PET-OMat-S (machine-learned potential) gives Ti4CaS8 (space group R-3m, no. 166) (uniaxial strain ∥ [11-20]: +1%) an average volume per atom of 21 Å³/atom.
PET-OMat-S (machine-learned potential) predicts that TiVSi2 (space group Pmmm) has an average volume per atom of 14 Å³/atom.
PET-OMat-S+D3(BJ) (machine-learned potential) gives Al3InP4 (space group Amm2, no. 38) an average volume per atom of 21 Å³/atom.
r²SCAN gives cubic AgRb2SbCl6 an average volume per atom of 30 Å³/atom.
rev-vdW-DF2 predicts that W2O3S3 (space group Cmm2, no. 35) (external pressure of 4 GPa) has an average volume per atom of 20 Å³/atom.
GGA-PBE predicts that SnPbBi2O6 (space group Pmm2, no. 25) has an average volume per atom of 18 Å³/atom.
GFN1-xTB (tight binding) gives Si7C (space group P-43m, no. 215) an average volume per atom of 19 Å³/atom.
PET-OMat-S (machine-learned potential) predicts that AuCdSn2 (space group P-3m1) (+3% biaxial strain in the (10-10) plane) has an average volume per atom of 27 Å³/atom.
GGA-PBEsol gives Ca2AuN (space group Fm-3m) (at 7.5 GPa) an average volume per atom of 17 Å³/atom. When Ca2AuN (Cmcm) at ambient pressure is measured, the volume is 19.89 Å³/atom (diffraction).
GGA-PBEsol predicts that Tl2Sc3La3C2 (space group P-4m2, no. 115) ((001)-plane biaxial strain: -3%) has an average volume per atom of 22 Å³/atom.
GGA-PBE gives Al2Sc2YSb5 (space group R3m, no. 160) an average volume per atom of 26 Å³/atom.
rev-vdW-DF2 gives In2Sb2Se3Te3 (space group Cm) an average volume per atom of 30 Å³/atom.
GGA-PBE gives AlBN2 (space group P3m1, no. 156) an average volume per atom of 8 Å³/atom.
EAM (force field) predicts that FeCoPtNi (space group Pmmm) (+1.6% biaxial strain in the (010) plane) has an average volume per atom of 12 Å³/atom.
r²SCAN gives SrCaRu2O6 (space group I-42m) (+1% uniaxial strain along [100]) an average volume per atom of 12 Å³/atom.
r²SCAN gives TaNbMo3 (space group R3m) (+2.4% uniaxial strain along [1-100]) an average volume per atom of 17 Å³/atom.
SCAN predicts that GeS (space group R3m) has an average volume per atom of 20 Å³/atom. In experiments on GeS (Pnma), the volume is 20.48 Å³/atom (diffraction).
GGA-PBEsol predicts that NiCoRuSi6 (space group Imm2, no. 44) has an average volume per atom of 13 Å³/atom.
PET-OMat-S (machine-learned potential) gives tetragonal TiPbO3 (uniaxial strain ∥ [110]: -0.8%) (remark: doubtful: it relaxed to a cell whose proportions differ from the given one's by over 8%) an average volume per atom of 14 Å³/atom. When unstrained TiPbO3 (P4mm) is measured, the volume is 12.66 Å³/atom (90 K, diffraction).
GGA-PBE predicts that Ga3PSb2 (space group F222, no. 22) has an average volume per atom of 27 Å³/atom.
AM05 gives rock-salt KBr (space group Fm-3m) an average volume per atom of 37 Å³/atom. In experiments on it, the volume is 35.94 Å³/atom (diffraction).
GGA-PBE gives Ni3SSe2 (space group P3m1) an average volume per atom of 17 Å³/atom.
GGA-PBEsol predicts that TiHfSi2 (space group P21/m, no. 11) has an average volume per atom of 16 Å³/atom.
LDA predicts that AlInO3 (space group P63/mmc, no. 194) ((10-10)-plane biaxial strain: +2%) has an average volume per atom of 11 Å³/atom.
MACE-MPA-0 (machine-learned potential) gives Bi2Ga2Cd (space group Cmmm, no. 65) an average volume per atom of 28 Å³/atom.
PET-OMat-S+D3(BJ) (machine-learned potential) gives CrMg6LiO8 (space group P4/mmm, no. 123) an average volume per atom of 9 Å³/atom.
LDA predicts that MoW (space group Cmmm, no. 65) has an average volume per atom of 15 Å³/atom.
GGA-PBE gives CdSnSTe (space group P4/mmm) (at 4 GPa) an average volume per atom of 25 Å³/atom.
r²SCAN predicts that TiAl2SrO6 (space group R32, no. 155) (external pressure of 2.5 GPa) has an average volume per atom of 10 Å³/atom.
GGA-PBEsol gives MnVO3 (space group R32, no. 155) an average volume per atom of 10 Å³/atom.
PET-OMat-S (machine-learned potential) predicts that PbIrTh (space group P-62m, no. 189) has an average volume per atom of 24 Å³/atom.
LDA predicts that AuRb (space group Pm-3m, no. 221) has an average volume per atom of 30 Å³/atom. As measured, AuRb (Pm-3m) has a volume of 34.41 Å³/atom (293 K, diffraction).